Computed values

PBE gives zinc-blende GaBi a Poisson's ratio (Hill average) of 0.270, a longitudinal speed of sound in a polycrystal of 3.021 km/s, a transverse speed of sound in a polycrystal of 1.695 km/s and an elastic Debye temperature of 174.4 K. r2SCAN gives rock-salt InN (Fm-3m, #225) (on the lattice of ZrN) a Poisson's ratio (Hill average) of 0.269, a longitudinal speed of sound in a polycrystal of 6.717 km/s, a transverse speed of sound in a polycrystal of 3.778 km/s and an elastic Debye temperature of 545.6 K. When unstrained InN (P63mc) is measured, the Debye temperature is 660 K (calorimetric, fit over narrow temperature range, heat capacity Debye fit). PBEsol gives MgTiO3 (Pm-3m) a Poisson's ratio (Hill average) of 0.295, a longitudinal speed of sound in a polycrystal of 9.325 km/s, a transverse speed of sound in a polycrystal of 5.024 km/s and an elastic Debye temperature of 751.0 K. When MgTiO3 (R-3) is measured, the Debye temperature is 687 K (from elastic constants, from the density and sound velocities measured by Liebermann). When MgTiO3 (ilmenite structure, R-3) is measured, the longitudinal speed of sound is 8.38 km/s (polycrystal) and the transverse speed of sound is 4.49 km/s (polycrystal). PBEsol gives InF<sub>3</sub> (Pm-3m, #221) a Poisson's ratio (Hill average) of 0.329. PBEsol predicts that B20 RuSi has a Poisson's ratio (Hill average) of 0.292, a longitudinal speed of sound in a polycrystal of 6.758 km/s, a transverse speed of sound in a polycrystal of 3.660 km/s and an elastic Debye temperature of 518.5 K. LDA gives Li2InHg (Fm-3m) (at 2 GPa) a Poisson's ratio (Hill average) of 0.259, a longitudinal speed of sound in a polycrystal of 3.595 km/s, a transverse speed of sound in a polycrystal of 2.049 km/s and an elastic Debye temperature of 270.3 K. PBE predicts that rock-salt TlBr (Fm-3m, #225) has a Poisson's ratio (Hill average) of 0.328, a longitudinal speed of sound in a polycrystal of 2.033 km/s, a transverse speed of sound in a polycrystal of 1.029 km/s and an elastic Debye temperature of 101.7 K. Measurements on TlBr (CsCl type, Pm-3m) find a transverse speed of sound of 1.096 km/s (single crystal, 298 K, Hill average of single-crystal constants, ultrasonic pulse). Measurements on TlBr (Pm-3m) find a Poisson's ratio of 0.32, a longitudinal speed of sound of 2.13 km/s (298 K) and a Debye temperature of 115 K. r2SCAN gives spinel CdY<sub>2</sub>Se<sub>4</sub> a Poisson's ratio (Hill average) of 0.348, a longitudinal speed of sound in a polycrystal of 4.119 km/s, a transverse speed of sound in a polycrystal of 1.990 km/s and an elastic Debye temperature of 217.1 K. r2SCAN predicts that Mg<sub>3</sub>CdO<sub>4</sub> (Pm-3m, #221) has a Poisson's ratio (Hill average) of 0.250, a longitudinal speed of sound in a polycrystal of 7.698 km/s, a transverse speed of sound in a polycrystal of 4.444 km/s and an elastic Debye temperature of 668.7 K. rev-vdW-DF2 predicts that zinc-blende LiCl has a Poisson's ratio (Hill average) of 0.349, a longitudinal speed of sound in a polycrystal of 4.552 km/s, a transverse speed of sound in a polycrystal of 2.195 km/s and an elastic Debye temperature of 268.0 K. In the lab, LiCl (Fm-3m) shows a Debye temperature of 420 K. In the lab, LiCl (NaCl structure, Fm-3m) shows a transverse speed of sound of 3.058 km/s (polycrystal, derived from elastic constants and density, VRH average). In the lab, LiCl (rock salt, Fm-3m) shows a Poisson's ratio of 0.217 (300 K, Hill average of single-crystal constants, ultrasonic pulse) and a longitudinal speed of sound of 5.273 km/s (295 K, Hill average of measured single-crystal constants, ultrasonic pulse). PBE gives TlPbI<sub>3</sub> (Pm-3m, #221) a Poisson's ratio (Hill average) of 0.337. PBEsol gives Cs2AgInF6 (Fm-3m) (on the lattice of Cs2NaInF6) a Poisson's ratio (Hill average) of 0.377, a longitudinal speed of sound in a polycrystal of 3.813 km/s, a transverse speed of sound in a polycrystal of 1.695 km/s and an elastic Debye temperature of 219.6 K. RPBE gives rock-salt YBi (Fm-3m, #225) a Poisson's ratio (Hill average) of 0.262, a longitudinal speed of sound in a polycrystal of 3.424 km/s, a transverse speed of sound in a polycrystal of 1.944 km/s and an elastic Debye temperature of 201.6 K. PBE predicts that LiLaSn2O6 (Fm-3m) has a Poisson's ratio (Hill average) of 0.277, a longitudinal speed of sound in a polycrystal of 6.619 km/s, a transverse speed of sound in a polycrystal of 3.673 km/s and an elastic Debye temperature of 512.8 K. PBE gives LuAuSn (F-43m, #216) a Poisson's ratio (Hill average) of 0.290, a longitudinal speed of sound in a polycrystal of 3.553 km/s, a transverse speed of sound in a polycrystal of 1.933 km/s and an elastic Debye temperature of 220.8 K. PBEsol gives KLaTi<sub>2</sub>O<sub>6</sub> (Fm-3m, #225) a Poisson's ratio (Hill average) of 0.255, a longitudinal speed of sound in a polycrystal of 8.113 km/s, a transverse speed of sound in a polycrystal of 4.655 km/s and an elastic Debye temperature of 677.3 K.